* La5Rh2Bi (space group Fmmm), neutral Bi interstitial, 32-atom cell, from the pure elements: BEEF-vdW (remark: doubtful: it includes the strain energy of another functional's geometry) formation enthalpy 0.18 eV
* Sc3Ni7P4 (space group C2/m), Cu substituting for Ni (site 2 of 4), 1 in 14: HSE06 mean density of states in a window of roughly ±0.4 eV centred on E<sub>F</sub> 0.364 states/eV per atom
* Hf<sub>2</sub>Pt<sub>3</sub>Pd<sub>3</sub> (space group P6<sub>3</sub>/mmc), neutral Pt-on-Pd antisite, vs. pure elements, 32 atoms/cell: mBEEF (remark: doubtful: it includes the strain energy of another functional's geometry) formation enthalpy -0.29 eV
* Ta<sub>3</sub>Pd (space group Pm-3n): EAM (force field) modulus of rigidity (Hill average) 48.31 GPa, modulus of elasticity (Hill average) 132.9 GPa, elastic stiffness constant C<sub>11</sub> 301.4 GPa, elastic stiffness constant C<sub>12</sub> 116.7 GPa, elastic stiffness constant C<sub>44</sub> 30.34 GPa, highest zone-center phonon frequency of the computed cell 206.4 1/cm
* MgRh<sub>2</sub>PdB (space group P4/mmm), neutral Pd-on-Rh antisite, cell size N<sub>atoms</sub> = 30: r2SCAN+SOC mean density of states in a window of roughly ±0.4 eV centred on E<sub>F</sub> 0.681 states/eV per atom
* Zr3VNi8Ga4 (space group Pm-3m): PET-OMat-S (machine-learned potential) modulus of rigidity (Hill average) 44.04 GPa, modulus of elasticity (Hill average) 120.9 GPa, highest zone-center phonon frequency of the computed cell 254.3 1/cm, formation energy referenced to the Fm-3m phases of VNi<sub>2</sub>Ga and ZrNi<sub>2</sub>Ga -14.62 meV/atom, ν<sub>H</sub> 0.373, polycrystalline longitudinal sound velocity 5.171 km s⁻¹
* ZrS2 (space group P63mc): M11 calculated widest band gap in the vicinity of the Fermi level 6.402 eV, calculated occupied-unoccupied gap 6.402 eV [experiment: ZrS2 (phase not stated): band gap = 1.7 eV (bulk)]
* molybdenum disilicide (MoSi<sub>2</sub>), slab model of the (001) surface, ca. 8 Å thick, outermost silicon exchanged for aluminum: GGA-PBEsol nearest-neighbor distance averaged over all atoms 2.586 angstrom, height difference Δz between the highest and lowest atoms 6.558 angstrom, nearest-neighbor distance between a substituted site and the rest of the film 2.609 angstrom
* CaZnCl<sub>4</sub> (space group I4<sub>1</sub>/a): GGA-PBEsol modulus of rigidity (Hill average) 15.67 GPa, modulus of elasticity (Hill average) 41.80 GPa, elastic stiffness constant C<sub>11</sub> 73.27 GPa, elastic stiffness constant C<sub>12</sub> 33.00 GPa, elastic stiffness constant C<sub>13</sub> 28.40 GPa, elastic stiffness constant C<sub>33</sub> 56.44 GPa
* Ba8ZnGa2 (space group C2/m), (010) surface, 8.6 Å film: r²SCAN mean density of states in a window of roughly ±0.2 eV centred on E<sub>F</sub> 1.307 states/eV per atom
* PdAu6 (space group P4/mmm), Hg substituting for Au (10-fold site), 1 in 24: r2SCAN+SOC (remark: doubtful: it includes the strain energy of another functional's geometry) energy of substitution -0.22 eV
* Ba<sub>2</sub>Au<sub>5</sub>SbAs<sub>2</sub> (space group P-4m2): MS0 calculated E<sub>gap</sub> 0.00 eV
* LaZnSbS (space group R-3m), Hf substituting for La, 1 in 8: r²SCAN a-axis length 4.588 angstrom, c-axis lattice parameter 34.67 angstrom, average nearest-neighbor distance at the 4-coordinate dopant site 2.498 angstrom, change in average atomic volume -2.486 %
* ruthenium diboride (RuB<sub>2</sub>), slab model of the (100) surface, ca. 10 Å thick, outermost ruthenium exchanged for iron: r2SCAN+rVV10 mean density of states in a window of roughly ±0.2 eV centred on E<sub>F</sub> 0.334 states/eV per atom
* LaYP<sub>2</sub> (space group P4/mmm): r2SCAN+SOC mean density of states in a window of roughly ±0.4 eV centred on E<sub>F</sub> 0.094 states/eV per atom
* Sc8SnSb5 (space group I-4): HISS (remark: doubtful: the cell may not be fully relaxed) mean density of states in a window of roughly ±0.4 eV centred on E<sub>F</sub> 0.796 states/eV per atom
* BaAg<sub>2</sub>Al<sub>2</sub>(100) surface (space group P4/nmm), slab thickness = 6.9 Å: HSE06 mean density of states in a window of roughly ±0.2 eV centred on E<sub>F</sub> 0.522 states/eV per atom
* Hf4O (space group Pm-3m), Zr substituting for Hf (14-fold site), 1 in 32: r²SCAN a-axis length 4.494 angstrom, average nearest-neighbor distance at the 2-coordinate dopant site 2.265 angstrom, change in average atomic volume 0.127 %
* Fe<sub>4</sub>Ir<sub>7</sub>Ni (space group P-3m1): r²SCAN a-axis length 2.694 angstrom, c-axis lattice parameter 25.60 angstrom
* CsAuSe<sub>3</sub> (space group C2/c): r²SCAN atomic volume 33.0 Å³ per atom [experiment: volume = 31.67 Å³/atom (diffraction)]
* GaAl<sub>2</sub>Te<sub>3</sub> (space group C2/m), 2D sheet, 2-layer: HISS calculated E<sub>gap</sub> 2.47 eV
* TiCrAlC (space group P-6m2), neutral C vacancy, 32-atom cell, from the pure elements: r²SCAN (remark: doubtful: the cells may be in different spin or electronic states, so their differences needn't come from the stated change) formation enthalpy 1.17 eV
* Ru<sub>3</sub>Rh<sub>2</sub>CoAl<sub>6</sub>(001) surface (space group Immm), slab thickness = 12.5 Å: GGA-PBEsol workfunction 4.83 eV
* PrMn<sub>2</sub>Ge<sub>2</sub> (space group I4/mmm): PBEsol+DMFT (remark: 4f levels left out) calculated E<sub>gap</sub> 0.00 eV
* AuSn4 (space group I41/a), (110) surface, 8.8 Å film: MACE-MPA-0 (machine-learned potential) surface energy per unit area 0.36 J/m²
* In<sub>2</sub>AlN<sub>3</sub>(100) surface (space group I-4m2), slab thickness = 5.1 Å: HSE06 calculated E<sub>gap</sub> 1.35 eV
* Mo<sub>3</sub>S<sub>3</sub>SeTe<sub>2</sub> (space group Cm): rVV10 reciprocal of the direction-averaged inverse hole effective mass 1.030 m_0, modulus of rigidity (Hill average) 27.77 GPa, modulus of elasticity (Hill average) 69.89 GPa, ν<sub>H</sub> 0.259
* SrNi<sub>2</sub>In<sub>2</sub>, slab model of the (001) surface, approximately 10 Å thick, indexed in the ordered unit cell, with Tl on the outermost In sites: HISS+SOC (remark: doubtful) mean density of states in a window of roughly ±0.2 eV centred on E<sub>F</sub> 0.406 states/eV per atom
* In<sub>5</sub>AlP<sub>4</sub>As<sub>2</sub> (space group Pm), Sn-on-Al substitution, 1 out of 4: HSE06 (remark: doubtful) energy of substitution 2.18 eV
* monoclinic lanthanum tantalate, Ba-on-La substitution, 1 out of 4: HSE06 (remark: doubtful: it includes the strain energy of another functional's geometry) energy of substitution 4.65 eV
* Co<sub>4</sub>W<sub>2</sub>Si<sub>3</sub>Ge (space group Amm2): SevenNet-l3i5 (machine-learned potential) atomic volume 12.8 Å³ per atom
* W2Ir3Co3 (space group Amm2), Pt substituting for Ir (site 1 of 2), 1 in 12: r²SCAN a-axis length 4.293 angstrom, b-axis lattice constant 5.391 angstrom, c-axis lattice parameter 9.170 angstrom, average nearest-neighbor distance at the 12-coordinate dopant site 2.679 angstrom, change in average atomic volume 0.354 %